| crystal | symmetry | system | functional | remark | result | expt. |
|---|---|---|---|---|---|---|
| AgRbCl2 | P-3m1, No. 164 | - | DFT-PBEsol | - | electron band mass 0.35 mₑ | - |
| MgSn2O5 | Cmcm | at 5 GPa | rigid-ion Morse (force field) | - | V/N 12.6 Å³/atom | - |
| Ba2BiNbO6 | P4/mmm | - | DFT-PBEsol | - | mean density of states in a window of roughly ±0.2 eV centred on E_F 0.120 states/eV per atom | - |
| Pd6GeSi2 | P-6, No. 174 | -1.5% (0001) biaxial strain | DFT-PBEsol | - | strain energy E_s 2.990 meV atom⁻¹; average in-plane stress (σ_xx + σ_yy)/2 (tensile > 0) -2.481 GPa | - |
| AlIn3N4 | Pm, No. 6 | -3% (001) biaxial strain | LAK | - | calculated band-gap energy 1.08 eV | - |
| β-GaCo | - | - | DFT (LDA) | - | V/N 11.2 Å³/atom | volume 11.98 Å³/atom (diffraction) |
| hcp Ru | P63/mmc | - | WC | - | mean density of states in a window of roughly ±0.2 eV centred on E_F 0.786 states/eV per atom; average electron speed at the Fermi level 6.856 10⁵ m/s | - |
| GaAl2P3 | Cmc21 | Cmc21 order with 44% unlike pairs | PBE+D3(BJ) | doubtful: it includes the strain energy of another functional's geometry | E_form -0.51 eV/atom | - |
| YFe4B4 | P42/n | - | DFT-PBE | - | V/N 10.2 Å³/atom | - |
| NiCdO2 | P3m1, No. 156 | - | DFT (LDA) | doubtful | mean density of states in a window of roughly ±0.2 eV centred on E_F 0.606 states/eV per atom | - |
| ZnMgO2 | P3m1, No. 156 | +1.2% [0001] uniaxial strain | HSE06@PBE | - | calculated band-gap energy 3.43 eV | ZnMgO2 (alloy, P63mc): band gap 4.5 eV (film) |
| 1T-platinum diselenide | - | - | DFT (LDA) | - | V/N 19.2 Å³/atom | volume 20.18 Å³/atom (diffraction) |
| Hf3GeO8 | Cmmm, No. 65 | - | LAK | - | electron band mass 0.54 mₑ | - |
| Co2LaCaO6 | Fm-3m, No. 225 | - | PBE+U | - | magnetic moment 0.40 Bohr magnetons per atom | - |
| Mo2As2O | R-3m | +3% uniaxial strain along [0001], other dimensions held | LAK | - | mean density of states in a window of roughly ±0.2 eV centred on E_F 0.811 states/eV per atom; strain energy E_s 8.173 meV atom⁻¹; uniaxial tensile stress (negative in compression) 4.114 GPa | - |
| PtSn3S7Se | R3m, No. 160 | - | DFT-PBEsol | doubtful | ε_s 13.7 | - |
| Sn2NiCu4Ag | R3m, No. 160 | - | WC | - | mean density of states in a window of roughly ±0.2 eV centred on E_F 0.312 states/eV per atom | - |
| NbWO4 | P-3m1 | - | rev-vdW-DF2 | - | V/N 11.9 Å³/atom | - |
| Mn7FeNi8 | Fmmm | - | DFT-PBE | - | mean density of states in a window of roughly ±0.4 eV centred on E_F 0.816 states/eV per atom; spin polarization P close to the Fermi level -49.61 %; Hill shear modulus 46.01 GPa; Hill Young's modulus E_H 125.3 GPa; largest local magnetic moment (spin contribution) 3.462 μ_B; ν_VRH 0.361 | - |
| CrMo3N4 | P-6m2, No. 187 | -1.6% (0001) biaxial strain | SevenNet-0 (machine-learned potential) | - | strain energy E_s 10.61 meV atom⁻¹; average in-plane stress (σ_xx + σ_yy)/2 (tensile > 0) -11.38 GPa | - |
| Al2NP | P3m1 | - | DFT (LDA) | - | V/N 14.7 Å³/atom | - |
| PbFe2CaO6 | P4/mmm, No. 123 | - | AM05 | doubtful: it includes the strain energy of another functional's geometry | E_form -1.63 eV/atom | - |
| Mo3WS8 | P-6m2, No. 187 | - | GFN1-xTB (tight binding) | doubtful: it relaxed to a cell whose proportions differ from the given one's by over 8% | calculated band-gap energy 0.68 eV | - |
| ScSb3Se4Te2 | R3m, No. 160 | +2% [0001] uniaxial strain | PBE+D3(BJ) | - | V/N 27.4 Å³/atom | - |